Computed values

Q: What does GGA-PBE give for α-Ga2O3 [R-3c] (-1% biaxial strain in the (11-20) plane) (remark: doubtful)?
A: The hole effective mass (harmonic mean over directions) is 1.391 m0.

Task: estimate the WC result for K2HF [P4/mmm] (+2% equibiaxial strain in (110)).
Answer: hole effective mass (harmonic mean over directions) 1.220 m0

Task: estimate the r²SCAN result for Ru4PdNi3Si4 [Pm] (-0.5% uniaxial strain along [010]).
Answer: unit cell dimension a 5.247 angstrom, b 3.911 angstrom, c 7.259 angstrom, ρ_calc 8.938 g/cm3, mean nearest-neighbor separation 2.362 angstrom and shortest Ru–X distance (X in the first shell) 2.323 angstrom

Task: estimate the PET-MAD-S 1.6 (machine-learned potential) result for W3MoO12 [Pmm2] (+2.25% equibiaxial strain in (001)).
Answer: mean atomic volume 14.3 Å^3/atom

Q: What does GGA-PBE give for FeNiO2 [C2/m] (-1% equibiaxial strain in (100))?
A: The net spin moment is 0.00 μ_B/atom.

Task: estimate the HSE06@PBE result for Zn4S3Te [Cm] (-1% equibiaxial strain in (001)).
Answer: calculated band gap 1.74 eV

Task: estimate the GGA-PBE result for Hf2Co2Ga [P4/mbm].
Answer: mean atomic volume 15.7 Å^3/atom

Task: estimate the r²SCAN result for In3GaSbAs3 [Pmm2].
Answer: enthalpy of formation -0.34 eV per atom

Q: What does revPBE give for silver [Im-3m]?
A: The Fermi-surface average of v_F is 14.06 10⁵ m/s.

Task: estimate the GGA-PBE result for SbGaN2 [P3m1] (remark: doubtful: it includes the strain energy of another functional's geometry).
Answer: enthalpy of formation 0.32 eV per atom

Q: What does GGA-PBE give for a two-dimensional structure of ScInNb2S4Se4 (+4% equibiaxial in-plane strain) (remark: doubtful)?
A: The VBM depth below vacuum is 5.60 eV.

Q: What does MACE-MPA-0 (machine-learned potential) give for ScGaMgO4 [R3m]?
A: The lowest zone-centre optic mode frequency (negative when imaginary) is 113.6 cm^-1.

Q: What does r²SCAN give for Lu2FeGa8 [P4/mmm]?
A: The D(E) averaged from about 0.4 eV below to about 0.4 eV above E_F is 0.348 states/eV per atom.

Task: estimate the GGA-PBE result for titanium orthosilicate [P-6m2] (uniaxially strained by +1% along [11-20]).
Answer: mean atomic volume 20.9 Å^3/atom

Task: estimate the GGA-PBEsol result for NbW2Mo2Si10 [Fmmm] (+1.6% biaxial strain in the (100) plane, other dimensions held).
Answer: D(E) averaged from about 0.4 eV below to about 0.4 eV above E_F 0.226 states/eV per atom, ΔE vs. the undeformed cell 11.84 meV/atom and mean in-plane stress σ_∥ (positive = tensile) 8.530 GPa

Task: estimate the r²SCAN+D4 result for InGa4AlAs6 [R3].
Answer: hole effective mass (harmonic mean over directions) 0.164 m0

Q: What does MS2 give for Au2CoIn [P3m1] (fixed Au2AgIn cell)?
A: The D(E) averaged from about 0.2 eV below to about 0.2 eV above E_F is 0.688 states/eV per atom, the Fermi-surface average of v_F is 3.770 10⁵ m/s, the near-E_F spin polarization is -64.58 % and the highest spin magnetic moment among all atomic sites is 1.944 Bohr magnetons.

Task: estimate the LDA result for Ni4CuSn5 [P4/m].
Answer: enthalpy of formation 0.04 eV per atom

Experiment gives TaGa3 (I4/mmm) a volume of 16.05 Å³/atom (diffraction).
Q: What does r²SCAN give for TaGa3 [I4/mmm]?
A: The mean atomic volume is 15.6 Å^3/atom.

Task: estimate the LDA result for LaPdSn [F-43m].
Answer: lowest zone-centre optic mode frequency (negative when imaginary) 102.8 cm^-1

Q: What does GGA-PBE give for Pb6OTe5 [C2/m]?
A: The mean atomic volume is 33.1 Å^3/atom.

Q: What does revPBE give for PbSnSeTe [R3m]?
A: The mean atomic volume is 32.6 Å^3/atom.

Task: estimate the LDA result for a sheet of WMoSe4 (+3% biaxial strain in its plane) (remark: doubtful).
Answer: ΔE vs. the undeformed cell 24.12 meV/atom

Q: What does PET-MAD-S 1.6 (machine-learned potential) give for a two-dimensional structure of WMoS4 (-0.75% equibiaxial in-plane strain)?
A: The ΔE vs. the undeformed cell is 1.935 meV/atom and the mean in-plane 2D stress (positive = tensile) is -1.411 N/m.

Task: estimate the HSE06@PBE result for Zn3SSeTe [P3m1].
Answer: calculated band gap 1.19 eV

In experiments on Ag2CO3 (P21/m), the volume is 12.57 Å³/atom (diffraction).
Task: estimate the r²SCAN result for Ag2CO3 [P21/m].
Answer: mean atomic volume 12.5 Å^3/atom

Task: estimate the rev-vdW-DF2 result for SnGeSTe [R3m] (-2.4% equibiaxial strain in (0001)) (remark: without LO-TO splitting).
Answer: maximum zone-center phonon frequency (no LO-TO splitting) 210 cm^-1

Q: What does GGA-PBE give for Hf2VCN2 [P-3m1] (remark: doubtful)?
A: The mean atomic volume is 11.0 Å^3/atom.

Task: estimate the MACE-MPA-0 (machine-learned potential) result for Ba3Ru2O7 [I4/mmm] (remark: without LO-TO splitting).
Answer: maximum zone-center phonon frequency (no LO-TO splitting) 507 cm^-1

Task: estimate the PET-OMat-S (machine-learned potential) result for Mn2OSe [P-4m2].
Answer: compression modulus 65 GPa

Task: estimate the LDA result for TaSnSe4 [P-3m1] (remark: doubtful: it includes the strain energy of another functional's geometry).
Answer: enthalpy of formation -0.52 eV per atom

Task: estimate the HSE result for Ba2TiRuO6 [I4/mmm] (fixed Sr2TiRuO6 cell).
Answer: calculated band gap 0.00 eV